Calculated properties

We ran PBEsol+D3(BJ) on orthorhombic SiS2 (Ibam) (+2% uniaxial strain along [001], other dimensions held) and found that its calculated smallest direct gap is 3.294 eV.
When MgGeO3 (R3) (under biaxial strain of -2.4% in the (0001) plane) is calculated with DFT-r2SCAN, the volume is 9.2 Å³/atom. In experiments on unstrained MgGeO3 (C2/c), the volume is 10.88 Å³/atom (293 K, diffraction).
We ran SCAN on Ti2IrGe2 (P4/mbm) and found that its calculated band gap is 0.00 eV.
When LiAlSe2 (I-42d) ([100] axis strained uniaxially by -0.8%) is calculated with DFT (LDA), the volume is 22.1 Å³/atom.
When YTaN2O (P4mm) (at 10 GPa) is calculated with HSE12s+SOC, the bulk modulus is 209 GPa.
We ran PET-MAD-S 1.6 (machine-learned potential) on AuIF6 (Fm-3m) (remark: without LO-TO splitting) and found that its top optical phonon is 444 cm-1.
When Zr4Fe2IrRh (P4/mmm) is calculated with PET-OMat-S (machine-learned potential), the lowest optical phonon at the zone centre (negative if imaginary) is 102.8 cm⁻¹.
When Ag10Au2AlIn3 (Pmmm) is calculated with MACE-MPA-0 (machine-learned potential), the volume is 18.5 Å³/atom.
We ran DFT-r2SCAN on MgY2GaO (P4/mmm) and found that its density is 5.028 g/cm³, its mean distance to the nearest neighbour is 2.426 Å, its lattice constant a is 4.759 Å, its lattice constant c is 4.197 Å and its mean distance from the Mg site to its 2 nearest neighbours is 2.098 Å.
We ran WC on Mn3Pt (Pm-3m) (remark: not the ground state) and found that its net moment is 0.43 μB/atom.
We ran CHGNet 0.3.0 (machine-learned potential) on Co6TiSi4 (P-6m2) (at p = 4 GPa) and found that its volume is 11.5 Å³/atom.
We ran HSE06+D3(BJ) on S8O (Pca2_1) (at p = 2 GPa) and found that its calculated smallest direct gap is 3.204 eV.
We ran DFT-r2SCAN on Co3RuNi4Si4 (P-1) (under biaxial strain of +1% in the (100) plane) and found that its density of states within about 0.4 eV of the Fermi level is 0.776 states/eV per atom, its energy relative to the unstrained cell is 2.424 meV/atom and its mean in-plane stress, positive in tension is 3.529 GPa.
We ran DFT-PBEsol on Ni8Mg (I4/mmm) and found that its bulk modulus is 188 GPa.
When ZrNbCN (Pmma) (-0.5% biaxial strain in the (001) plane) is calculated with HISS, the density of states within about 0.2 eV of the Fermi level is 0.148 states/eV per atom.
When RuCo3GeSi3 (R3) is calculated with DFT-PBEsol, the energy of formation is -0.58 eV/atom.
When SbTeBr (P3m1) (on the lattice of SbSeBr) is calculated with HSE06+D3, the mean distance to the nearest neighbour is 2.935 Å and the mean distance from the Te site to its 3 nearest neighbours is 2.902 Å.
We ran DFT-r2SCAN on ReSTe (F-43m) (+3% uniaxial strain along [110]) and found that its volume is 22.0 Å³/atom. Measurements on unstrained ReSTe (F-43m) find a volume of 21.11 Å³/atom (296 K, diffraction).
When C5H6IN3O2 (P2_12_12_1) is calculated with DFT (LDA), the mean electron mass is 5.55 m_e.
We ran DFT-HSE06 on CoNiSn2 (P21/m) and found that its energy of formation is 0.17 eV/atom.
We ran DFT-PBEsol on TiMoMn4 (F-43m) (under biaxial strain of +0.8% in the (001) plane) and found that its energy relative to the unstrained cell is 1.293 meV/atom and its mean in-plane stress, positive in tension is 2.184 GPa.
We ran DFT-PBEsol on TiSi2O6 (C222) and found that its volume is 15.7 Å³/atom.
We ran DFT-HSE06 on WAs (I4_1md) and found that its density of states within about 0.2 eV of the Fermi level is 0.460 states/eV per atom and its mean Fermi velocity is 5.180 10⁵ m/s.
When Ag5Cu2 (I4/mmm) is calculated with MACE-MPA-0 (machine-learned potential), the lowest optical phonon at the zone centre (negative if imaginary) is 50.73 cm⁻¹.